DFT results

* hexagonal LiO, P incorporated on the O sublattice, 1 in 16: WC computed widest gap near the Fermi level 0.540 eV, computed gap between filled and empty levels 0.000 eV; vs experimental value: undoped LiO (P63/mmc): optical gap 3.0 eV (powder, 295 K, UV/Vis diffuse reflectance)
* trigonal SnPtS2Se2 in P3m1, neutral vacancy on the Pt sublattice, 24-atom cell, from the pure elements: MACE-MPA-0 (machine-learned potential) (remark: doubtful: it includes the strain energy of another functional's geometry) formation energy 3.43 eV
* SiTe2, In incorporated on the Si sublattice in a sheet, 25% In: optB86b-vdW density of states within about 0.4 eV of the Fermi level 0.462 states/eV per atom
* δ-GaSe in P63mc, atomically thin sheet, 4 layers: HSE06@PBE ionization energy 5.62 eV; vs experimental value: GaSe (phase not stated): ionisation energy 5.4 eV
* orthorhombic PdNiGeSi in Pmn21, (100) face, 5.2 Å film: GGA-PBE density of states within about 0.2 eV of the Fermi level 0.421 states/eV per atom
* HfTe2 in P-3m1, sheet, 1 layer: optB88-vdW (remark: doubtful: it includes the strain energy of another functional's geometry) formation energy -0.74 eV per atom
* trigonal InGa2SbAs2 in P3m1, (11-20) face, 6.4 Å film: GGA-PBE mean distance to the nearest neighbour 2.541 Å, distance between the film's outermost nuclei 4.965 Å, shortest distance between two atoms 2.451 Å
* tetragonal RuCoAl2 in P4/mmm, (110) face, 6.2 Å film: PW91 (remark: doubtful: it includes the strain energy of another functional's geometry) surface energy 2.13 J/m²